Calculated properties

As measured, Ga2Se3 (Cc) has a bulk modulus of 51 GPa (powder, high-pressure X-ray diffraction). r2SCAN gives β-Ga2Se3 a compression modulus of 35 GPa.
r2SCAN+U gives AlWO4 (C2/m, No. 12) a compression modulus of 265 GPa.
r2SCAN predicts that Ag2HgSiS4 (I-42m, No. 121) has a compression modulus of 63 GPa.
r2SCAN predicts that YPtBi (F-43m, No. 216) has a compression modulus of 97 GPa.
r2SCAN gives Er6MnBi2 (P-62m, No. 189) a compression modulus of 58 GPa.
r2SCAN gives SrCu2Cd2 (C2/m, No. 12) a compression modulus of 52 GPa.
r2SCAN gives Sr2Cu2CoO2Se2 (I4/mmm, No. 139) a compression modulus of 84 GPa.
r2SCAN predicts that RbNaCdO2 (C2/c, No. 15) has a compression modulus of 53 GPa.
r2SCAN+U predicts that Ag2Mn2Fe(PO4)3 (C2, No. 5) has a compression modulus of 123 GPa.
r2SCAN predicts that Ti4WC4 (I4/m, No. 87) has a compression modulus of 237 GPa.
r2SCAN+rVV10 gives AgHg2AlSe4 (I-42m, No. 121) a compression modulus of 56 GPa.
r2SCAN predicts that Mg2AlCr3S8 (R-3m, No. 166) has a compression modulus of 88 GPa.